First-principles data

Calculations on ScAlN2 in R-3m with SCAN yield a volume of 9.8 Å³/atom.

Calculations on 4H-silicon carbide in P63mc ((11-20) biaxial strain, ε = +1%) with PBE0@PBE yield a computed band gap of 3.71 eV. When unstrained SiC (4H, P63mc) is measured, the band gap is 3.3 eV (approximate).

With GGA-PBEsol, we obtain for Ga2Er in P6/mmm a volume of 19.4 Å³/atom. In experiments on it, the volume is 20.26 Å³/atom (diffraction).

Calculations on AlY2Sc3N6 in P3m1 with AM05 yield a hole mass (harmonic mean over directions) of 0.480 m_e.

Calculations on 2H-tungsten diselenide (under +3% shear between [1-100] and [0001]) with GGA-PBE yield a computed band gap of 0.88 eV. When WSe2 (P63/mmc) is measured, the band gap is 1.2 eV (n-type).

With GGA-PBE, we obtain for GeSnO3 in Amm2 a computed smallest direct gap of 2.124 eV.

With HSE, we obtain for SnHfPb2O6 in I4mm a computed band gap of 3.51 eV.

Calculations on C15 Cu2Mg (external pressure of 15 GPa) with GGA-PBE yield a density of states within about 0.2 eV of the Fermi level of 0.408 states/eV per atom.

With PET-OMat-S (machine-learned potential), we obtain for CaPd2P2 in I4/mmm (+2% biaxial strain in the (001) plane) a lowest optical phonon at the zone centre (negative if imaginary) of 71.71 cm⁻¹.

Calculations on W3NbS7Se in Pm ((001) biaxial strain, ε = -1%) with PBE+D3(BJ) (remark: doubtful: the average over energy may be far from the value at the Fermi level itself, and can even change the other way) yield a density of states within about 0.4 eV of the Fermi level of 0.238 states/eV per atom.

With WC, we obtain for zincblende SiGe in F-43m a computed smallest direct gap of 1.571 eV.

With revPBE, we obtain for fluorite-type cobalt disilicide in Fm-3m ((001) biaxial strain, ε = -1%) a density of states within about 0.2 eV of the Fermi level of 0.351 states/eV per atom, a mean Fermi velocity of 7.352 10⁵ m/s, an energy relative to the unstrained cell of 1.643 meV/atom and a mean in-plane stress, positive in tension of -2.031 GPa.

Calculations on FeB-type hafnium monosilicide in Pnma with rev-vdW-DF2 yield a density of states within about 0.2 eV of the Fermi level of 0.230 states/eV per atom.

Calculations on FeCoSi4 in R-3m with r²SCAN yield a computed band gap of 0.00 eV.

Calculations on Ni5PtMn4 in P4/mmm with r²SCAN yield a density of states within about 0.2 eV of the Fermi level of 0.704 states/eV per atom, a spin polarisation near the Fermi level of -59.30 % and a largest spin moment on one atom of 3.708 μB.

With r²SCAN, we obtain for AlScLa2O6 in P4/mmm a computed smallest direct gap of 3.404 eV.